DFT results

K₄Br₃Cl (#221) / r²SCAN / mean electronic relative permittivity 2.394 / long-wavelength refractive index (mean over directions) 1.547 / birefringence (extraordinary less ordinary index) 0.000
Al₄SbAs₂P (#111) / PBE (remark: doubtful) / mean electronic relative permittivity 10.17
Ga₆PN₅ (#157) / PBEsol / mean electronic relative permittivity 7.073 / long-wavelength refractive index (mean over directions) 2.659
HfZrGeSi₃N₈ (#6) / PBEsol / mean electronic relative permittivity 5.831 / long-wavelength refractive index (mean over directions) 2.415
scheelite-type YVO₄ / PBE / mean electronic relative permittivity 4.967 / long-wavelength refractive index (mean over directions) 2.229 / birefringence (extraordinary less ordinary index) -0.108; vs lab value: YVO4 (I41/amd): size of the birefringence = 0.2268 (single crystal, at 589 nm, positive uniaxial); YVO4 (zircon type, I41/amd): refractive index = 1.98 (at 589 nm, synthetic)
NaLiTaNbO₆ (#146) / PBE / mean electronic relative permittivity 5.109 / long-wavelength refractive index (mean over directions) 2.260 / birefringence (extraordinary less ordinary index) -0.042
AlGa₂BN₄ (#38) / PBEsol / mean electronic relative permittivity 5.511 / long-wavelength refractive index (mean over directions) 2.348
Al₅P₃Sb₂ (#119) / PBEsol (remark: doubtful) / mean electronic relative permittivity 10.18 / long-wavelength refractive index (mean over directions) 3.190
Cd₄P₆ICl (#5) / PBEsol (remark: doubtful: differences from other cells or methods may come from unequal k-meshes, smearings or other settings) / mean electronic relative permittivity 9.993 / long-wavelength refractive index (mean over directions) 3.161
InAlO₃ (#74) / PBE / mean electronic relative permittivity 4.458
Li₄Zn₄As₃P (#215) / r²SCAN / mean electronic relative permittivity 9.802 / long-wavelength refractive index (mean over directions) 3.131 / birefringence (extraordinary less ordinary index) 0.000
Li4GeO4 (Cmcm) / PBE / mean electronic relative permittivity 2.962 / long-wavelength refractive index (mean over directions) 1.721
KAgSb₂S₄ (#5) / r²SCAN (remark: doubtful) / mean electronic relative permittivity 6.704 / long-wavelength refractive index (mean over directions) 2.589
YLuCl6 (C2) / r²SCAN / mean electronic relative permittivity 2.837
LiZnP (#216) / PBE / mean electronic relative permittivity 9.985 / long-wavelength refractive index (mean over directions) 3.160 / birefringence (extraordinary less ordinary index) 0.000
AsPI₆ (#146) / PBE+D3(BJ) / mean electronic relative permittivity 8.899 / long-wavelength refractive index (mean over directions) 2.983
SiGe₂N₄ (#122) / AM05 / mean electronic relative permittivity 5.392 / long-wavelength refractive index (mean over directions) 2.322 / birefringence (extraordinary less ordinary index) -0.009
HfWN₂O₂ (#7) / PBEsol (remark: doubtful) / mean electronic relative permittivity 10.46 / long-wavelength refractive index (mean over directions) 3.235
zinc-blende BP (#216) / LDA (remark: doubtful) / mean electronic relative permittivity 9.164 / long-wavelength refractive index (mean over directions) 3.027; vs lab value: electronic permittivity = 8.2 (zinc-blende), refractive index = 3.1 (zincblende, visible range)
TiGeAs₂O (#4) / PBE (remark: doubtful) / mean electronic relative permittivity 18.58 / long-wavelength refractive index (mean over directions) 4.310
ScYO₃ (#8) / r2SCAN+D3(BJ) / mean electronic relative permittivity 4.046 / long-wavelength refractive index (mean over directions) 2.011
ScAlN₂ (#115) / PBEsol / mean electronic relative permittivity 5.989 / long-wavelength refractive index (mean over directions) 2.447 / birefringence (extraordinary less ordinary index) 0.040
Cs₂PdF₆ (#225) / LDA / mean electronic relative permittivity 2.399 / long-wavelength refractive index (mean over directions) 1.549 / birefringence (extraordinary less ordinary index) 0.000
Cs₂SnBr₃Cl₃ (#42) / PBEsol / mean electronic relative permittivity 3.279 / long-wavelength refractive index (mean over directions) 1.811
Rb₂NaAgTi₂O₆ (#5) / PBEsol / mean electronic relative permittivity 4.008 / long-wavelength refractive index (mean over directions) 2.002
ZrGeSi₄N₈ (#6) / PBE / mean electronic relative permittivity 5.127 / long-wavelength refractive index (mean over directions) 2.264
CsRbPtCl₃Br₃ (#160) / PBE / mean electronic relative permittivity 3.255
OsRuP4 (P21/c) / PBEsol (remark: doubtful) / mean electronic relative permittivity 18.63 / long-wavelength refractive index (mean over directions) 4.317
Y₂Ga₂AlInN₆ (#1) / PBE / mean electronic relative permittivity 6.258
AgBr (F-43m) / PBE (remark: doubtful) / mean electronic relative permittivity 4.562 / long-wavelength refractive index (mean over directions) 2.136; vs lab value: AgBr (Fm-3m): electronic permittivity = 4.62 (298 K), refractive index = 2.2 (mid-IR optics)
tetragonal BaTiO3 (P4mm) / PBE / mean electronic relative permittivity 5.900 / long-wavelength refractive index (mean over directions) 2.429; vs lab value: electronic permittivity = 5.3 (tetragonal perovskite, single crystal, ellipsometry), refractive index = 2.4 (average)
LaBr₂Cl (#6) / r2SCAN+D3(BJ)-ATM / mean electronic relative permittivity 3.997 / long-wavelength refractive index (mean over directions) 1.999